Calculated properties

Formula, Symmetry, experiment, Method, Computed smallest direct gap [eV]
BaMg2Bi2O8, R-3, -, GW (G₀W₀@HSE06), 3.284
tetragonal BeGa2N4Si, "I-42m, tetragonal", -, sX-LDA, 4.480
orthorhombic AlGa2PSb2, "Imm2, orthorhombic", -, GW (G₀W₀@r2SCAN), 1.067
orthorhombic LiMgO4V, "Cmcm, orthorhombic", "band gap = 3.43 eV (powder, UV-Vis diffuse reflectance)", DFT-HSE06, 5.169